First-principles data

1. CaMn3PtO6 in R-3c, #167: DFT-r2SCAN net magnetization 0.00 Bohr magnetons per atom
2. AgGaSeTe in Cc, #9, under biaxial strain of -2.4% in the (001) plane: DFT-PBEsol lattice parameter a 8.410 Å, unit cell dimension b 8.410 Å, cell length c 7.246 Å, density ρ 6.011 g/cm³, mean nearest-neighbour distance 2.516 Å, minimum first-shell coordination distance d_min of Se 2.436 Å
3. germanium in R-3m, #166: DFT (LDA) volume per atom 21.9 A^3/atom [experimental value: Ge (Fd-3m): volume = 22.64 Å³/atom (298 K, diffraction)]
4. ordered NiGe0.5Si0.5 in Pmn21, #31: WC density of states within about 0.2 eV of the Fermi energy 0.311 states/eV per atom
5. GeSi2N4 in Imma, #74, applied [010]–[001] shear of +2.25%: DFT-PBEsol lowest Γ-point phonon frequency excluding acoustic modes (imaginary reported as negative) 171.4 cm^-1, ⟨ε_∞⟩ 5.811, polarization-averaged long-wavelength refractive index 2.411
6. Zn2TeSe in P-4m2, -0.5% biaxial strain in the (100) plane: RPBE volume per atom 28.3 A^3/atom
7. ordered Ga0.25Al0.75As in Cm, #8, applied [001]–[010] shear of +3%: revPBE+D3(BJ) CBM effective mass 0.14 m0
8. KNaCrO3 in C2/c, #15: DFT-r2SCAN largest local magnetic moment (spin contribution) 2.000 μB
9. SnCdO2 in P4mm, #99, under an applied pressure of 6 GPa: CHGNet 0.3.0+D3(BJ) (machine-learned potential) volume per atom 13.9 A^3/atom
10. zinc metastannate in R3c, #161, under biaxial strain of +3% in the (0001) plane: DFT-r2SCAN total energy per atom referenced to zero strain 22.55 meV atom⁻¹, half-trace of the in-plane stress tensor (compression negative) 10.47 GPa
11. B2 MgAg, +1.5% equibiaxial strain in (111), other strain components zero: DFT-PBEsol (remark: without LO-TO splitting) maximum zone-center phonon frequency (no LO-TO splitting) 206 cm^-1
12. RuAl2 in I4/mmm, #139, under an applied pressure of 8 GPa: DFT-PBEsol calculated E_g 0.00 eV [experimental value: RuAl2 (Fddd) at ambient pressure: band gap = 0.3 eV (polycrystal, 95% dense, Arrhenius fit of resistivity above 500 K)]
13. ordered Sn0.5Si0.5C in P3m1, #156, under biaxial strain of +1.2% in the (0001) plane: DFT-PBE calculated smallest valence-to-conduction band gap at the same k-point 1.654 eV
14. Bi4O4TeSe in Cmmm, #65, -1% uniaxial strain parallel to [010]: MACE-MPA-0 (machine-learned potential) total energy per atom referenced to zero strain 0.530 meV atom⁻¹, uniaxial normal stress (compression negative) -0.861 GPa
15. ordered Cd0.5Hg0.5S0.5Se0.5 in P3m1, #156: MACE-MPA-0 (machine-learned potential) C44 11.59 GPa, polycrystalline Poisson's ratio ν (Hill average) 0.357, polycrystalline longitudinal elastic wave velocity v_l 3.169 km/s, polycrystalline transverse sound velocity 1.496 km/s, Debye characteristic temperature from elastic data 163.8 K
16. wurtzite indium(III) nitride in P63mc, #186, under an applied pressure of 3 GPa: PET-OMat-S (machine-learned potential) bulk modulus B 135 GPa [experimental value: InN (wurtzite, P63mc) at ambient pressure: bulk modulus = 125 GPa (X-ray diffraction)]
17. Nb6Zn7 in R-3m: DFT (LDA) volume per atom 14.7 A^3/atom
18. Zr3Si3N8 in R3, #146: DFT-PBEsol volume per atom 11.7 A^3/atom
19. In2GaSbAs2 in P3m1, #156, +1.6% strain along [0001], no Poisson relaxation: SevenNet-0 (machine-learned potential) total energy per atom referenced to zero strain 1.680 meV atom⁻¹, uniaxial normal stress (compression negative) 1.115 GPa
20. sodium yttrium chloride in R-3, #148: DFT-PBE (remark: doubtful: it includes the strain energy of another functional's geometry) formation energy per atom -2.03 eV/atom
21. Ga2AlPAs2 in C2, #5: GFN1-xTB (tight binding) (remark: without LO-TO splitting) maximum zone-center phonon frequency (no LO-TO splitting) 382 cm^-1
22. ordered Ge0.2Si0.8 in R-3m, #166: DFT-PBE volume per atom 21.0 A^3/atom
23. InGaAs2 in P3m1: DFT-PBEsol formation energy per atom -0.22 eV/atom
24. ordered Mg1.5Zn0.5SiO4 in R-3m, #166, +2.4% equibiaxial strain in (0001), other strain components zero: DFT-PBE calculated smallest valence-to-conduction band gap at the same k-point 3.031 eV
25. Cu in Fm-3m: GFN1-xTB (tight binding) bulk modulus B 72 GPa [experimental value: bulk modulus = 137 GPa (300 K)]
26. HfSiO4 in P-4m2: DFT-PBE density ρ 7.144 g/cm³, mean nearest-neighbour distance 1.880 Å, lattice parameter a 3.330 Å, average Si-site bond length (4 nearest neighbors) 1.814 Å [experimental value: HfSiO4 (tetragonal, I41/amd): density = 7 g/cm³ (298 K)]
27. HfRe2 in P63/mmc, #194: DFT-PBEsol lowest Γ-point phonon frequency excluding acoustic modes (imaginary reported as negative) 73.25 cm^-1
28. SnSe2, sheet, +1.5% biaxial strain in its plane: DFT-PBEsol CBM effective mass 0.32 m0
29. B1 lithium chloride: DFT-r2SCAN CBM effective mass 0.48 m0
30. Ga4B3P7 in Cm, #8, +1.5% uniaxial strain parallel to [001]: DFT (LDA) CBM effective mass 0.32 m0
31. arsenopyrite iron sulfarsenide, applied [100]–[010] shear of +4.5%: DFT-PBEsol total energy per atom referenced to zero strain 12.40 meV atom⁻¹, shear stress 6.336 GPa
32. CdPbTe2 in P4/mmm, #123, under an applied pressure of 4 GPa: WC density of states within about 0.2 eV of the Fermi energy 0.237 states/eV per atom, average Fermi velocity 5.259 10⁵ m/s